formula	symmetry	system	theory	remark	result	experimental value
rhombohedral Sr2PI	#166	on the lattice of Ca2PI	DFT (PBEsol)	-	mean nearest-neighbour distance 2.975 Å; mean Sr-site bond distance (CN = 3) 2.876 Å	-
MgZn2Se2Te	P3m1	on the lattice of CdZn2Se2Te	DFT (PBEsol)	-	mean nearest-neighbour distance 2.503 Å; mean Mg-site bond distance (CN = 4) 2.631 Å	-
trigonal B2NP	#156	+3.6% shear strain between [11-20] and [1-100]	DFT (PBEsol)	-	mean nearest-neighbour distance 1.675 Å; distance from boron to the closest atom in its first coordination shell 1.590 Å; longest B bond length in the first coordination shell 1.783 Å	-
trigonal Sc2GaN3	#164	on the lattice of Sc2InN3	DFT (PBEsol)	-	mean nearest-neighbour distance 2.257 Å; mean Ga-site bond distance (CN = 6) 2.232 Å	-
cubic K3Sb	#225	-	DFT (PBEsol)	doubtful	mean nearest-neighbour distance 3.610 Å; unit cell dimension a 8.338 Å; mean K-site bond distance (CN = 8) 3.610 Å	a = 8.49 Å
hexagonal HfTaN2	#187	on the lattice of HfMoN2	DFT (PBEsol)	-	mean nearest-neighbour distance 2.187 Å; mean Ta-site bond distance (CN = 6) 2.172 Å	-
tetragonal B3N2P	#119	on the lattice of B3N2As	DFT (PBEsol)	-	mean nearest-neighbour distance 1.708 Å; mean P-site bond distance (CN = 4) 1.901 Å	-
rhombohedral RbYS2	#166	on the lattice of KYS2	DFT (PBEsol)	-	mean nearest-neighbour distance 2.833 Å; mean Rb-site bond distance (CN = 6) 3.181 Å	-
rock-salt YSe	-	+2% biaxial strain in the (001) plane, other dimensions held	DFT (PBEsol)	-	mean nearest-neighbour distance 2.845 Å; distance from selenium to the closest atom in its first coordination shell 2.845 Å; longest Se bond length in the first coordination shell 2.901 Å	-
ScInAl2N4	P4mm	on the lattice of ScGaAl2N4	DFT (PBEsol)	-	mean nearest-neighbour distance 1.976 Å; mean In-site bond distance (CN = 6) 2.165 Å	-
ScGaN2	P3m1	on the lattice of ScInN2	DFT (PBEsol)	-	mean nearest-neighbour distance 2.069 Å; mean Ga-site bond distance (CN = 4) 2.098 Å	-
trigonal Ti4V2CN	#164	on the lattice of Ti4Al2CN	r2SCAN meta-GGA	-	mean nearest-neighbour distance 2.285 Å; mean V-site bond distance (CN = 12) 2.919 Å	-